Simulation summary

PBEsol+U gives Mn2O7Ta2 [No. 227] (+1.6% biaxial strain parallel to (001)) (remark: not the ground state) a maximum site-projected spin moment of 4.793 μB.

GGA-PBE predicts that O8PbSi2W [No. 47] (under 7.5 GPa) has a unit-cell parameter a of 2.983 Å, a cell parameter along the b axis of 6.422 Å, a unit cell dimension c of 6.584 Å, a calculated density of 7.575 g/cm3, an average nearest-neighbor distance ⟨d_NN⟩ of 1.875 Å and a mean distance d_avg of the 6 nearest atoms from the W site of 1.973 Å.

GGA-PBE gives CdMn2Te4Zn [No. 160] (+0.8% [11-20] uniaxial strain) a maximum site-projected spin moment of 4.297 μB, an energy relative to the unstrained structure of 0.240 meV per atom and a uniaxial stress (tension positive) of 0.305 GPa.

GGA-PBEsol gives AgCuPdSb [No. 156] a mean density of states in a window of roughly ±0.2 eV centred on E_F of 0.405 states/eV per atom, a Drude ħω_p (rms average over x, y and z) of 6.715 eV, a Drude plasma frequency for light polarized in the basal plane of 6.902 eV, a c-axis unscreened plasma energy of 6.326 eV, an orientation-averaged ρλ product of 9.888 10⁻¹⁶ Ω m² and a resistivity–mean free path product in the basal plane of 9.099 10⁻¹⁶ Ω m².

LDA gives orthorhombic germanium monosulfide (-1% biaxial strain parallel to (100)) a harmonic mean of the directional hole effective masses of 0.443 m0. As measured, unstrained GeS (orthorhombic layered, Pnma) has a hole mass of 2.44 m_e (along c, 77 K, ARPES).

GGA-PBEsol predicts that GaIn2N5Sc2 [No. 160] has a unit-cell parameter a of 3.187 Å, a unit cell dimension c of 38.71 Å, a calculated density of 6.719 g/cm3, an average nearest-neighbor distance ⟨d_NN⟩ of 2.231 Å, a shortest center-to-vertex distance in the In coordination polyhedron of 2.290 Å and a distance from indium to the furthest atom in its first coordination sphere of 2.315 Å.

r²SCAN predicts that AsPSnZn [No. 25] (remark: without LO-TO splitting) has a maximum zone-center phonon frequency (no LO-TO splitting) of 319 cm-1.

r²SCAN predicts that hexagonal close-packed zinc (+2% [0001] uniaxial strain) has an average volume per atom of 14.6 Å³/atom. In experiments on unstrained Zn (P63/mmc), the volume is 15.21 Å³/atom (diffraction).